RbNaLiTlF<sub>6</sub> (space group P2<sub>1</sub>)
functional: HSE06 hybrid DFT
calculated band gap: 5.12 eV

Mn<sub>3</sub>Pd<sub>5</sub>CuPb (space group P4/mmm)
functional: r2SCAN meta-GGA
calculated band gap: 0.00 eV

Ba<sub>8</sub>CaAg<sub>3</sub>Bi<sub>4</sub>O<sub>24</sub> (space group Pm-3m)
functional: r2SCAN+rVV10
calculated band gap: 0.00 eV

AgAlSi<sub>3</sub>O<sub>8</sub> (space group P-1)
functional: HSE06 hybrid DFT
calculated band gap: 4.90 eV

Ca<sub>3</sub>SiO (space group R-3m)
functional: HSE06 hybrid DFT
calculated band gap: 1.21 eV
experiment: Ca3SiO (Pnma): band gap 0.87 eV (powder, diffuse reflectance)

alpha-hafnium molybdate
functional: HSE06 hybrid DFT
calculated band gap: 4.67 eV

TiWO<sub>5</sub> (space group C2/m)
functional: DD-r2SCANH with spin-orbit coupling
calculated band gap: 3.56 eV

Th3UC4 (space group Cmmm)
functional: DFT (PBEsol)
calculated band gap: 0.00 eV

Be<sub>4</sub>AlC<sub>2</sub>N (space group P3m1)
functional: HSE06 hybrid DFT
calculated band gap: 1.91 eV

NaCaHO (space group Cm)
functional: r2SCAN+rVV10
calculated band gap: 4.25 eV

AgPHSF (space group P2<sub>1</sub>/c)
functional: HSE06 hybrid DFT
calculated band gap: 3.35 eV

SnSi<sub>2</sub>O<sub>6</sub> (space group P-1)
functional: r2SCAN+rVV10
calculated band gap: 4.01 eV